1. CsEuI3 (Pnma): r2SCAN+rVV10 largest atomic moment 6.93 μB, magnetisation 0.34 T, lead of parallel spins over the best other order 0.0 meV per magnetic atom
2. TlCuCrF6 (C2/c): r2SCAN+rVV10 volume 15 Å³/atom
3. ScCd3 (Pm-3m): r2SCAN meta-GGA volume 21 Å³/atom [experimental value: ScCd3 (P63/mmc): volume 21.05 Å³/atom (diffraction)]
4. K2CN2 (C2/m): r2SCAN meta-GGA volume 18 Å³/atom
5. Ca2PbIrO6 (P21): r2SCAN meta-GGA volume 13 Å³/atom
6. Ba2BiSbO6 (R-3): HSE06 hybrid DFT calculated band gap 2.9 eV
7. ReMn6Ir6 (I4mm): r2SCAN meta-GGA magnetic moment 0.0 μB/atom
8. HgCl (Fdd2): HSE06 hybrid DFT calculated least direct gap 3.66 eV
9. Zr2Co (I4/mcm), without spin polarization: r2SCAN meta-GGA volume 18 Å³/atom [experimental value: Zr2Co (I4/mcm): volume 18.62 Å³/atom (diffraction)]
10. La2CuAgSb4 (P-4m2): r2SCAN meta-GGA volume 26 Å³/atom
11. Sc2TaCu2P4 (P-3m1): r2SCAN meta-GGA formation energy -1.0 eV/atom
12. Cs2Se (Cmce): an optimally tuned hybrid (PBE-based) tuned share of exact exchange at short range 37.9 %, spread of the Wannier function that it's tuned on 3.10 Å²